ZnSiO3 [Ibam], started as C2/c; PBE; bulk modulus: 115 GPa [measured: ZnSiO3 (ilmenite): bulk modulus 216 GPa (K' assumed 4, static compression XRD)]
TaCSi [No. 153]; PET-OMat-S (machine-learned potential); elastic modulus C11: 121.9 GPa; elastic modulus C12: 318.3 GPa; elastic modulus C13: 148.6 GPa; elastic modulus C33: 368.4 GPa; elastic modulus C44: 96.42 GPa
AuBiTeSe [R3m]; PBEsol; formation energy per atom: -0.1 eV per atom
CoFe [No. 12]; r²SCAN; N(E) within ~0.4 eV of EF: 0.506 states/eV per atom; spin polarization around the Fermi energy: -52.78 %; maximum spin magnetic moment on a single atom: 2.834 μ_B [measured: CoFe (Pm-3m): ordered moment 2.8 μB (for Fe, ordered alloy, approximate, neutron diffraction and magnetization)]
RbSO2F [No. 11], (001) plane strained biaxially by -1%; PBEsol+D3; calculated minimum direct band gap: 3.695 eV
CrTiCN [No. 47], (001) plane strained biaxially by -1.2%; PBE; mean atomic volume: 9 A^3/atom
TiAsCl [No. 156], (0001) plane strained biaxially by +1%; HSE06; calculated minimum direct band gap: 1.721 eV
GaAl2P2N [No. 44]; PBEsol; lowest zone-center optical phonon frequency (negative if imaginary): 105.1 cm-1
layered perovskite KLaTiO4, 5 GPa; PET-OMat-S (machine-learned potential); mean atomic volume: 14 A^3/atom [measured: KLaTiO4 (P4/nmm) at ambient pressure: volume 14.20 Å³/atom (298 K, diffraction)]
LiC [No. 71], (010) plane strained biaxially by +1%; PBE; mean atomic volume: 12 A^3/atom [measured: unstrained LiC (Immm): volume 11.99 Å³/atom (diffraction)]
h-WO3 [No. 191]; PBEsol (remark: doubtful: it includes the strain energy of another functional's geometry); ΔE (vs. Pbca phase): 32.98 meV atom⁻¹
Li2TiSiO5 [No. 129]; PBE; mean atomic volume: 11 A^3/atom